GaAlB2N4 (space group P3m1), -4.5% biaxial strain in the (0001) plane by PET-MAD-S 1.6 (machine-learned potential) => strain energy E_s 71.03 meV per atom, average in-plane stress (tensile positive) -32.84 GPa
rhombohedral Si₅Ge₃Sn₂ (space group R3m), ε_[0001] = +2.4%, uniaxial by PBEsol => volume per atom 23.8 Å3/atom
tetragonal Hg₂SSe (space group P4̄m2) by LDA => ΔH_f -0.23 eV atom⁻¹
monoclinic tungsten trioxide (space group P2₁/c) by PBEsol => volume per atom 13.6 Å3/atom; vs observed: WO3 (P4/nmm): volume 13.83 Å³/atom (diffraction)
monoclinic CoPdGeSi (space group Pm) by r2SCAN => volume per atom 13.7 Å3/atom
Ga2AlPSb2 (space group P3m1) by PBEsol => ΔH_f -0.14 eV atom⁻¹
monoclinic SnSi₇ (space group Pm), under biaxial strain of +1.5% in the (100) plane, other dimensions fixed by PBE (remark: doubtful: the gap is so narrow that the bands may be crossed or inverted) => computed electronic band gap 0.03 eV
rhombohedral yttrium orthoaluminate (space group R32) by MACE-MPA-0 (machine-learned potential) (remark: without LO-TO splitting) => highest Γ-point phonon frequency 676 cm⁻¹